Calculated properties

## Al2Be3O18Si6 [P6/mcc]
revPBE+D3 results
ΔHf: -2.72 eV per atom
expt.: formation enthalpy -9007 kJ/mol, or -3.2188 eV/atom (beryl, 298 K)

## CuP2 [P2_1/c]
vdW-DF2 results
remark: it relaxed far from the starting structure
ΔHf: -0.10 eV per atom
expt.: formation enthalpy -121 kJ/mol (298.15 K)

## monoclinic ClKO3
optB86b-vdW results
ΔHf: -0.86 eV per atom
expt.: formation enthalpy -397.73 kJ/mol (298.15 K)

## Cr2FeO4 [Fd-3m]
HSE06+D3 results
remark: D3 may have made this false
ΔHf: -2.23 eV per atom
expt.: formation enthalpy -1444.7 kJ/mol, or -2.139 eV/atom (chromite, 298 K)

## rock-salt MnO
r2SCAN+D4 results
ΔHf: -1.95 eV per atom
expt.: formation enthalpy -385.22 kJ/mol (manganosite, 298 K, calorimetry)

## Heusler HfRu2Sn [Fm-3m]
HSE06 results
ΔHf: -0.88 eV per atom

## CsO3V [Pbcm]
revTPSS results
ΔHf: -2.32 eV per atom

## In2S5Zn2 [R3m]
PBEsol results
ΔHf: -0.62 eV per atom

## As2Zn3 [P4_2/nmc]
revPBE results
ΔHf: -0.14 eV per atom
expt.: formation enthalpy -136 kJ/mol

## orthorhombic FeHoO3
PBEsol results
ΔHf: -2.51 eV per atom
expt.: formation enthalpy -1364 kJ/mol (298.15 K, solid-state electrochemical cells and DSC)

## L12 LuPd3
vdW-DF2 results
ΔHf: -0.90 eV per atom

## AsSeI [P21/c]
vdW-DF3-opt2 results
remark: it relaxed far from the starting structure
ΔHf: -0.17 eV per atom

## Hf5Sn3 [P6_3/mcm]
HSEsol results
ΔHf: -0.52 eV per atom

## half-Heusler MnPtSn
SCAN results
ΔHf: -0.60 eV per atom

## alpha-MoSi2 [I4/mmm]
BEEF-vdW results
ΔHf: -0.47 eV per atom
expt.: formation enthalpy -131.9 kJ/mol, or -0.4557 eV/atom (298 K)

## t-O2Zr
PBE0 results
ΔHf: -3.58 eV per atom
expt.: O2Zr (phase not stated): formation enthalpy -1101.3 kJ/mol (298 K)